DFT results

GW (G₀W₀@r2SCAN) predicts that AlIn$_{2}$Se$_{3}$ (space group P1, No. 1) (+3.6% uniaxial strain along [010]) has a calculated E$_{gap}$ of 1.80 eV.
HSE06 predicts that ordered SrSe$_{0.25}$Te$_{0.75}$ (space group Cmmm, No. 65) has a calculated E$_{gap}$ of 2.41 eV.
SCAN gives CsK$_{2}$TlCl$_{4}$ (space group P2/m, No. 10) a calculated E$_{gap}$ of 4.40 eV.
LDA gives MgCdHg2Se4 (space group P3m1) a calculated E$_{gap}$ of 0.00 eV.
evGW0@PBEsol predicts that Sc$_{4}$Li$_{4}$Te$_{7}$Se (space group R3m, No. 160) has a calculated E$_{gap}$ of 1.54 eV.
WC gives FeCoPtNi (space group Pmmm, No. 47) (+1.5% uniaxial strain along [010]) a calculated E$_{gap}$ of 0.00 eV.
LDA gives Sb$_{3}$S$_{4}$ (space group R$\bar{3}$m, No. 166) a calculated E$_{gap}$ of 0.00 eV.
HSE06 predicts that SrPtCuGa$_{2}$ (space group P4/nmm, No. 129) (+0.5% biaxial strain in the (001) plane) has a calculated E$_{gap}$ of 0.00 eV.
evGW0@r2SCAN predicts that LiSnCl$_{3}$ (space group P1, No. 1) has a calculated E$_{gap}$ of 5.28 eV.
B3LYP gives CuGa$_{4}$AlTe$_{8}$ (space group P$\bar{4}$2m, No. 111) a calculated E$_{gap}$ of 1.21 eV.
BEEF-vdW predicts that CeBiTe (space group P4/nmm, No. 129) (-4.5% biaxial strain in the (100) plane, other dimensions held) has a calculated E$_{gap}$ of 0.00 eV.
HSE06 predicts that M'-YTaO4 (space group P2/c) (+2.4% shear strain between [010] and [001]) has a calculated E$_{gap}$ of 5.76 eV. Experiment gives YTaO4 (P2/c) an optical gap of 5.1 eV (at an unstated temperature, from absorption and luminescence, on a powder).